DFT results

hybrid DFT (HSE06) run on CrGa [P4/nmm] finished: volume = 12.9 Å³ per atom [experimental value: CrGa (R-3m): volume 13.78 Å³/atom (diffraction)]
PET-OMAD-S (machine-learned potential) run on LiCaBN2 [I-4m2] finished: volume = 15.9 Å³ per atom
PET-OMAD-S (machine-learned potential) run on Cu2B2S3Se [Pc, no. 7] finished: volume = 14.4 Å³ per atom
DFT (r2SCAN) run on Ti2Sb2TeSe [Imm2, no. 44], at 0.5 GPa finished: volume = 22.2 Å³ per atom
HSE06+D3 run on CH7N7O4 [Pc, no. 7], at 4.5 GPa finished: volume = 7.8 Å³ per atom [experimental value: CH7N7O4 (Pc) at ambient pressure: volume 9.59 Å³/atom (293 K, diffraction)]
WC run on BaBiO3 [Pm-3m], at 6 GPa finished: volume = 16.1 Å³ per atom [experimental value: BaBiO3 (C2/m) at ambient pressure: volume 16.51 Å³/atom (diffraction)]
DFT (PBEsol) run on Ru9Al [P-6m2, no. 187] finished: volume = 13.4 Å³ per atom
GFN1-xTB (tight binding) run on Nb7Mo [P4/mmm], -0.75% biaxial strain in the (110) plane finished: volume = 18.4 Å³ per atom
hybrid DFT (HSE06) run on InBr2I [P6_3/mmc, no. 194] (remark: doubtful: two programs disagree under PBEsol) finished: volume = 50.2 Å³ per atom
SevenNet-l3i5 (machine-learned potential) run on Cs2LiCoF6 [P-3m1, no. 164] finished: volume = 17.7 Å³ per atom
PET-OMat-S (machine-learned potential) run on PdSi3 [Pmmn, no. 59] finished: volume = 15.1 Å³ per atom
DFT (r2SCAN) run on rhombohedral Lu6MoO12 [R-3] finished: volume = 12.8 Å³ per atom
PET-MAD-S 1.6 (machine-learned potential) run on Ba2In5Al3 [P-4m2], at 1.5 GPa finished: volume = 26.6 Å³ per atom
DFT (r2SCAN) run on Zr2Nb2AlGa [Imma, no. 74] finished: volume = 19.2 Å³ per atom
DFT (r2SCAN) run on Li2ZnBr2I2 [P1], -1% uniaxial strain along [010] finished: volume = 31.2 Å³ per atom
DFT (r2SCAN) run on Pd6Ag2B [Fm-3m] finished: volume = 14.8 Å³ per atom
DFT (PBEsol) run on rocksalt cadmium monoxide, +1% biaxial strain in the (110) plane finished: volume = 13.2 Å³ per atom [experimental value: unstrained CdO (Fm-3m): volume 12.95 Å³/atom (diffraction)]
rev-vdW-DF2 run on CuS2C2O6F6 [P-1, no. 2], -0.5% uniaxial strain along [010] finished: volume = 12.6 Å³ per atom [experimental value: unstrained CuS2C2O6F6 (P-1): volume 13.02 Å³/atom (diffraction)]
GFN1-xTB (tight binding) run on Pb4SSeTe2 [Cmmm, no. 65] finished: volume = 27.7 Å³ per atom
hybrid DFT (HSE06) run on VAu4 [C2/m, no. 12], -2.4% biaxial strain in the (001) plane finished: volume = 16.9 Å³ per atom
DFT (r2SCAN) run on epsilon-Ag3Sn [Pmmn], +2% biaxial strain in the (100) plane finished: volume = 19.2 Å³ per atom [experimental value: unstrained Ag3Sn (Pmmn): volume 18.49 Å³/atom (diffraction)]
DFT (PBEsol) run on ScIn2B2N5 [R3m, no. 160] finished: volume = 11.3 Å³ per atom
DFT (PBEsol) run on YMn2O6 [P-31m, no. 162] finished: volume = 11.0 Å³ per atom
DFT (r2SCAN) run on Mg5Y [P6/mmm, no. 191] finished: volume = 24.9 Å³ per atom
SevenNet-l3i5 (machine-learned potential) run on Fe4GaGe3 [R3, no. 146] finished: volume = 12.9 Å³ per atom
MACE-MPA-0 (machine-learned potential) run on orthorhombic CZSiS, +0.75% uniaxial strain along [001] finished: volume = 18.6 Å³ per atom [experimental value: unstrained Cu2ZnSiS4 (Pmn21): volume 18.26 Å³/atom (296 K, diffraction)]
DFT (LDA) run on Ti2S3Te [P3m1, no. 156] finished: volume = 19.3 Å³ per atom
hybrid DFT (HSE06) run on Sc3CAs [Cmcm, no. 63] finished: volume = 17.3 Å³ per atom
SevenNet-0 (machine-learned potential) run on CaSnO3 [I4/mcm] finished: volume = 13.0 Å³ per atom [experimental value: CaSnO3 (Pm-3m): volume 10.97 Å³/atom (diffraction)]
TPSS run on KLaTi2O6 [Amm2, no. 38] finished: volume = 12.1 Å³ per atom
MACE-MPA-0 (machine-learned potential) run on CaNb2Se6 [C2/m, no. 12] finished: volume = 28.4 Å³ per atom
PET-OMat-S (machine-learned potential) run on ZrTiVN3 [P3m1, no. 156] finished: volume = 10.2 Å³ per atom